First-principles data

formula & symmetry & system & theory & cell volume per atom [Å^3/atom] & lab value \\
\hline
rhombohedral Sb₂Se₂Te & R3̄m, rhombohedral & ε_biax = +1% in the (0001) plane & PET-OMAD-S+D3(BJ) (machine-learned potential) & 26 & unstrained Sb2Se2Te (R3m): volume = 28.79 Å³/atom (diffraction) \\
Al2O3 & R3m & - & DFT (PBE) & 9 & Al2O3 (R-3c): volume = 8.47 Å³/atom (300 K, diffraction) \\
SnTiO3 & Amm2 & - & r2SCAN meta-GGA & 13 & - \\
orthorhombic PtRb₂S₂ & Immm, orthorhombic & under uniaxial strain of -1.2% in the [100] direction & CHGNet 0.3.0 (machine-learned potential) & 28 & unstrained PtRb2S2 (Immm): volume = 26.33 Å³/atom (diffraction) \\